r²SCAN predicts that epsilon-NbN (P6₃/mmc, #194) has a cell volume per atom of 11 Å³/atom. In experiments on NbN (Fm-3m), the volume is 10.47 Å³/atom (diffraction).

r²SCAN gives orthorhombic Zr₃NiN (Cmcm, #63) a cell volume per atom of 16 Å³/atom.

r²SCAN predicts that the tetragonal CaNi₂P₂(105) surface (I4/mmm, #139) (spin-unpolarized) has an electron work function of 3.3 eV.

r²SCAN gives chalcopyrite AuInSe₂ a mass density of 7.05 g/cm³, an energy relative to competing phases of 96 meV/atom, an atomisation energy per atom of 3.10 eV atom⁻¹ and a DOS at EF of 0.01 per eV per atom.

the study of doping limits (r2SCAN, against HSE06's band edges) gives orthorhombic RbMgAuS₂ (Cmme, #67) an upper limit of the Fermi level under n-type doping, measured down from the CBM of 0.99 eV.

PBE0 gives monoclinic Mg₂TeO₅ (C2/c, #15) an Eg^PBE0 of 5.15 eV.

r²SCAN gives tetragonal CsZn₄P₃ (P4/mmm, #123) a formation energy from the elements of -0.4 eV atom⁻¹.

r²SCAN gives a (11̄0) slab of triclinic Bi₄Cu₄W₇O₂₉(SeO₃) (P1, #1) a surface energy γ of 0.6 J m⁻².

the study of doping limits (r2SCAN, against HSE06's band edges) gives tetragonal Ga₄SnSb₂Te (I4̄2m, #121) an upper limit of the Fermi level under n-type doping, measured down from the CBM of 0.36 eV and a p-type doping limit relative to the valence band maximum of 0.10 eV.

optB86b-vdW predicts that rhombohedral ThNF (R3̄m, #166) has a calculated energy gap of 2.2 eV. Measurements on it find a band gap of 3.0 eV (approximate experimental value).

r2SCAN, against HSE06's band edges predicts that potassium at the strontium position (K_Sr) in tetragonal SrHfO₃ (I4/mcm, #140) has an acceptor ionization energy ΔEA from the valence band edge of 0.78 eV and a depth of the deepest CTL from the closest band edge of 0.78 eV.

r²SCAN predicts that orthorhombic NdBN (Cmcm, #63) has a B0 of 155 GPa.

r²SCAN gives the (100) surface of WMoNiP3 (C2/m) (no spin) a surface energy γ of 1.5 J m⁻².

r2SCAN+U gives triclinic Sc₇V₉O₂₄ (P1, #1) a B0 of 196 GPa.

G0W0@HSE06 with spin-orbit coupling gives orthorhombic Ba₄Sn₃O₁₀ (Cmce, #64) (start: HSE06) a calculated energy gap of 5.6 eV.

r²SCAN predicts that Ta10Al6B (P-31m) has a B0 of 190 GPa.

r²SCAN gives the hexagonal Ti₂AlB₆(0001) surface (P6/mmm, #191) an electron work function of 4.7 eV.

r2SCAN+rVV10 predicts that the (11-20) surface of K4BaI6 (R-3c) has a surface energy γ of 0.1 J m⁻².

r²SCAN gives orthorhombic CsCu₂VSe₄ (Ama2, #40) a B0 of 22 GPa.

HSE predicts that rutile HfO₂ has a net spin moment of 0.0 μ_B/atom.

r²SCAN predicts that the orthorhombic YNiGa₄(100) surface (Cmcm, #63) (spin-unpolarized) has an electron work function of 4.2 eV.

r²SCAN predicts that tetragonal RuPt₃ (P4/nmm, #129) has a mass density of 19.20 g/cm³, an energy relative to competing phases of 2 meV/atom, an atomisation energy per atom of 5.85 eV atom⁻¹ and a DOS at EF of 1.33 per eV per atom.

r²SCAN gives orthorhombic Ta₈Pd₄₀Au₁₆B (Pmmm, #47) (spin-unpolarized) a formation energy from the elements of -0.3 eV atom⁻¹.

r2SCAN+rVV10 gives tetragonal MgAl₈ (I4/mmm, #139) a shear elastic modulus of 44 GPa and an elastic modulus (E) of 112 GPa.